- Nb2HfC3 in P-3m1: SevenNet-l3i5 (machine-learned potential) volume 11.8 Å³ per atom
- high-pressure clinoenstatite (MgSiO3), under 2 GPa: PET-MAD-S 1.6 (machine-learned potential) volume 9.9 Å³ per atom [expt.: MgSiO3 (Pbca) at ambient pressure: volume 10.39 Å³/atom (diffraction)]
- PbGe2 in Imm2: vdW-DF3-opt1 volume 28.2 Å³ per atom
- Pt3YP in P4mm, ε_biax = -2% in the (001) plane: HSEsol volume 16.4 Å³ per atom
- Mn2SrSb2 in P-3m1: DFT (r2SCAN) (remark: not the ground state; doubtful: it relaxed to a cell whose proportions differ from the given one's by over 8%) volume 29.1 Å³ per atom
- Mg3HgS4 in P-43m, -1.5% uniaxial strain along [001]: MS0 volume 23.3 Å³ per atom
- 3R-WS2 in R3m: rev-vdW-DF2 volume 18.0 Å³ per atom [expt.: volume 17.74 Å³/atom (diffraction)]
- CaRu2GeAs in I4mm: r2SCAN-L volume 18.2 Å³ per atom
- PtNi in R-3m, ε_biax = +2.25% in the (10-10) plane: EAM (force field) volume 12.9 Å³ per atom
- ZnRh2In in Fm-3m: DFT (r2SCAN) volume 14.9 Å³ per atom
- Al2BaO4 in C2: rigid-ion Morse (force field) (remark: doubtful) volume 14.8 Å³ per atom [expt.: Al2BaO4 (P6322): volume 14.82 Å³/atom (diffraction)]
- AgAlS2 in P-4m2: hybrid DFT (HSE06) volume 21.3 Å³ per atom [expt.: AgAlS2 (P3m1): volume 18.14 Å³/atom (diffraction)]
- Pd2YGe2 in I4/mmm: hybrid DFT (HSE06) volume 18.2 Å³ per atom
- ZnNiPtHf in F-43m, ε_biax = +2% in the (111) plane: DFT (r2SCAN) volume 15.4 Å³ per atom
- ZnInZr6 in Pm-3: SevenNet-l3i5 (machine-learned potential) volume 21.9 Å³ per atom
- Sn2Si3Ge5 in R3m: hybrid DFT (HSE06) volume 24.2 Å³ per atom
- InCu in P63/mmc: MACE-MPA-0 (machine-learned potential) volume 19.4 Å³ per atom
- Co4Sb3AsS4 in P1: r2SCAN+rVV10 volume 15.9 Å³ per atom
- FeVF6 in R-3, ε_biax = -1% in the (0001) plane: hybrid DFT (HSE06) volume 13.2 Å³ per atom
- Al3GaSc2N6 in P3m1: PET-MAD-S 1.6 (machine-learned potential) volume 9.4 Å³ per atom
- GePb10C in P3m1: DFT (PBEsol) volume 35.5 Å³ per atom
- InTe in R3m, -1.5% biaxial strain in the (0001) plane: HSE06+D3(BJ) volume 33.0 Å³ per atom [expt.: unstrained InTe (Fm-3m): volume 29.22 Å³/atom (diffraction)]
- Y2Cl2I3Br in P1: rVV10 volume 38.1 Å³ per atom
- Ga2ZnSiAs4 in I-42m, ε_biax = -2% in the (100) plane: DFT (PBEsol) volume 21.5 Å³ per atom
- Cu2GeS2Te in Cm: MACE-MPA-0 (machine-learned potential) volume 21.5 Å³ per atom
- Ga3NO3 in R-3m: PET-OMAD-S (machine-learned potential) volume 10.3 Å³ per atom
- K2AgIrH6 in P-3m1: r2SCAN-L volume 15.0 Å³ per atom
- Co2LaB2 in I4/mmm, under 6 GPa: CHGNet 0.3.0 (machine-learned potential) volume 12.4 Å³ per atom
- Hf3Zr3As3PN2 in Cm: DFT (r2SCAN) volume 16.8 Å³ per atom
- PtSeTe in P-3m1, -2.25% uniaxial strain along [1-100]: BEEF-vdW volume 24.4 Å³ per atom
- K3PS3 in R3m: hybrid DFT (HSE06) volume 28.2 Å³ per atom
- hexagonal ZnSe, ε_biax = -3% in the (10-10) plane: PET-OMAD-S (machine-learned potential) volume 21.6 Å³ per atom [expt.: unstrained ZnSe (P63mc): volume 22.39 Å³/atom (diffraction)]